First-principles data

## SrCaPd2Zn in Imm2
DFT-r2SCAN results
Im ε$_{inter}$ at ħω = 3 eV: 6.2
Im ε$_{inter}$ at ħω = 5 eV: 4.1

## barium bromide iodide (BaIBr) in Pnma
DFT-HSE06 results
calculated min. direct gap: 4.44 eV
calculated E$_{g}$^SOC: 4.15 eV
calculated minimum direct band gap with spin-orbit coupling: 4.15 eV
experiment: optical gap = 5.35 eV (exciton peak in VUV luminescence excitation spectrum), optical gap = 5.3 eV (78 K)

## Zr$_{3}$TaFe$_{4}$ in P4/mmm
DFT-r2SCAN results
electric field gradient V$_{zz}$ at Ta: -5.28 ×10²¹ V/m²
asymmetry parameter η of the Ta EFG tensor: 0.76
Ta NQCC (absolute value): 405 MHz
highest zero-field quadrupole resonance frequency of the Ta nuclei: 81.3 MHz

## Ti$_{6}$ZnSb in P$\bar{6}$m2, 121Sb Mössbauer spectrum
DFT-r2SCAN results
isomer shift at Sb nuclei (InSb standard): 3.00 mm/s
Sb quadrupole coupling constant: 0.04 mm/s
electric field gradient V$_{zz}$ at Sb: -0.088 ×10²¹ V/m²
asymmetry parameter η of the Sb EFG tensor: 0.42

## Sc2Ir5GaSi2 in P4/mbm
DFT-r2SCAN results
real part ε$_{1}$ of the complex permittivity for 633 nm light: 7.2
Im(ε) at 633 nm: 14

## Zn$_{3}$GeTe$_{2}$F$_{6}$ in C2
DFT-r2SCAN results
bulk modulus B: 44 GPa

## hexagonal B1 Ho1 Ni4 in P6/mmm
DFT-r2SCAN results
width of the hyperbolic frequency range: 0.00 eV
average interband ε₂ between 800 and 2500 nm: 46

## Mn$_{3}$Rh$_{4}$Si in I4/mmm
DFT-r2SCAN results
NN Mn–Rh separation: 2.56 Å
NN Rh–Si separation: 2.56 Å

## Ag$_{2}$GaSn in P4/mmm
DFT-r2SCAN results
resistivity–mean free path product along the worst axis: 10.8 ×10⁻¹⁶ Ω m²

## NiIr5 in Cmmm
DFT-r2SCAN results
Ni 3d electron count per atom (filled states): 8.7
occupied Ni 3d band center relative to the Fermi level: -2.26 eV
Ir 5d electron count per atom (filled states): 7.9
occupied Ir 5d band center relative to the Fermi level: -3.89 eV

## CuRuO$_{4}$ in Pnc2
r2SCAN+U results
NN Ru–O separation: 1.84 Å
NN Cu–O separation: 1.98 Å

## La$_{2}$Fe$_{3}$Co in R$\bar{3}$m
DFT-r2SCAN results
real part ε$_{1}$ of the complex permittivity for 633 nm light: -2.3
Im(ε) at 633 nm: 25